Calculated properties

compound, space group, method, remark, result, experiment
Ag3TeI, #25, GGA-PBE, -, volume 30.8 Å³/atom, -
GdSbBr6, #146, r2SCAN+rVV10, the magnetic order is undecided, net magnetic moment μ 0.88 μ_B/atom, -
BaAl2, #227, BEEF-vdW, -, volume 25.7 Å³/atom, -
TlCuI2, #140, r2SCAN+rVV10, -, volume 30.6 Å³/atom, -
CuHgSeCl, #55, r2SCAN+D4, -, minimum VB1–VB2 splitting over states near the VBM 0.00 eV; hole effective mass in the lightest direction 0.36 m_0; largest principal effective mass of holes 10.3 m_0; energy separation between the highest and second-highest valence bands at the VBM k-point 0.09 eV, -
Ni3Si8, #221, GGA-PBEsol, -, frequency of the softest optical mode at the Brillouin-zone center 49 1/cm; maximum zone-center phonon frequency without the nonanalytic correction 408 1/cm; r.m.s. frequency √⟨ω²⟩ of the vibrational modes 268 1/cm, -
AcBN2, Cmc21, r2SCAN meta-GGA, -, net magnetic moment μ 0.00 μ_B/atom, -
Mn3GeC, #221, r2SCAN meta-GGA, -, volume 12.8 Å³/atom, Mn3GeC (I4/mcm): volume 11.68 Å³/atom (diffraction)